Rb₂MnCl₅Br (space group I4mm, tetragonal) by DFT-PBEsol => largest single-site spin moment (m_max) 2.863 μ_B
KIrS₂ (space group P-3m1, trigonal) by DFT-PBEsol (remark: without LO-TO splitting) => highest Γ-point phonon frequency 344 cm-1
Ge₅Si (space group R32, rhombohedral), C atom occupying a Si lattice site (C_Si), on 1 of 8 sublattice sites by r2SCAN+SOC (remark: doubtful: it includes the strain energy of another functional's geometry) => substitutional energy 2.00 eV
Ir₃Zn (space group P-6m2, hexagonal) by DFT-PBEsol => cell volume per atom 13.9 Å³ per atom
Sc₄CN (010) (space group C2/m, monoclinic), 9.7-Å-thick slab by TM => electronic density of states near the Fermi level (within about 0.2 eV) 0.836 states/eV per atom
RbK₄CuO₂Se (space group P4/mmm, tetragonal), Ba atom occupying a Rb lattice site (Ba_Rb), on 1 of 4 sublattice sites by PBEsol+U (remark: doubtful: the moment doesn't fit the electron count, so bands are partly filled on this k-mesh) => total magnetization of the cell 0.750 μ_B, largest single-site spin moment (m_max) 0.039 μ_B
thorium monoselenide (ThSe), film with its surfaces parallel to the (110) planes, thickness ~10 Å, Hf replacing the outermost Th atoms by DFT-HSE06 => electronic density of states near the Fermi level (within about 0.2 eV) 0.406 states/eV per atom
V₄GeSiN₂ (11-20) (space group P-6m2, hexagonal), 7.3-Å-thick slab by DFT-r2SCAN => workfunction 4.16 eV
In₄NAs₃ (space group Amm2, orthorhombic), neutral In monovacancy (V_In) (next to 2 N), relative to the pure elements, supercell of 32 atoms by r2SCAN+D4 => defect formation energy 2.83 eV
Sc₂PtPd (110) (space group Fm-3m, cubic), 13.8-Å-thick slab by DFT-r2SCAN => theoretical band gap 0.00 eV
Cu₂Si (10-10) (space group P-62m, hexagonal), 15.9-Å-thick slab by HISS (remark: doubtful: it includes the strain energy of another functional's geometry) => γ_surf 1.20 J m-2
ordered Cd₀.₅Hg₀.₅Te (001) (space group Pnma, orthorhombic), 18.0-Å-thick slab by DFT-HSE06 => IP 5.30 eV
ThIrBi, film with its surfaces parallel to the (110) planes, thickness ~7 Å, La replacing the outermost Th atoms by DFT-PBEsol => mean nearest-neighbour distance 2.783 Å, distance between the outermost atomic planes 5.006 Å, first-neighbor distance from a substitutional site to the film's host atoms 2.891 Å
ordered Ga₀.₂₅Al₀.₇₅As (space group I-42m, tetragonal), Cd atom occupying an Al lattice site (Cd_Al) (site 1 of 2), on 1 of 12 sublattice sites by PBEsol+D3(BJ) (remark: doubtful) => total magnetization of the cell 0.015 μ_B, largest single-site spin moment (m_max) 0.002 μ_B
RhPdNiAl (110) (space group F-43m, cubic), 4.2-Å-thick slab by PBEsol+DMFT => theoretical band gap 0.00 eV
ZrMoO₄ (100) (space group Cmmm, orthorhombic), 13.4-Å-thick slab by MACE-MPA-0 (machine-learned potential) => γ_surf 0.77 J m-2
Hf5Ge3 (space group P63/mcm) by DFT-r2SCAN => a 7.958 Å, cell length c 5.531 Å; vs experimental value: a = 7.938, c = 5.549 Å
IrPtGe₂ (010) (space group P2₁/m, monoclinic), 3.7-Å-thick slab by v2-sregTM => workfunction 4.85 eV
Eu₂O₂S (11-20) (space group P-3m1, trigonal), 5.8-Å-thick slab by DFT-PBEsol => theoretical band gap 0.00 eV
Ti₆CuTe₂, film with its surfaces parallel to the (10-10) planes, about 12 Å thick, orientation given in the ordered crystal's axes, with zirconium in place of the outermost titanium by DFT-r2SCAN (remark: doubtful) => workfunction 3.43 eV
BaAgAl₃ (space group I4mm, tetragonal), neutral Ag antisite on the Al site (Ag_Al) (5-fold site), supercell size: 25 atoms by HISS => electronic density of states near the Fermi level (within about 0.4 eV) 0.342 states/eV per atom
Ta₂Co (space group I4/mcm, tetragonal), Cr atom occupying a Co lattice site (Cr_Co), on 1 of 8 sublattice sites by DFT-PBEsol => substitutional energy 1.62 eV
LiNbO3-type magnesium titanate (space group R3c, rhombohedral), P atom occupying a Mg lattice site (P_Mg), on 1 of 8 sublattice sites by DFT-HSE06 => theoretical E_LUMO − E_HOMO 0.000 eV, total magnetization of the cell 1 μ_B, largest single-site spin moment (m_max) 0.196 μ_B
1T-tin diselenide (space group P-3m1, trigonal) by r2SCAN+rVV10 => a 3.829 Å, cell length c 6.232 Å; vs experimental value: a = 3.81, c = 6.14 Å (single crystal)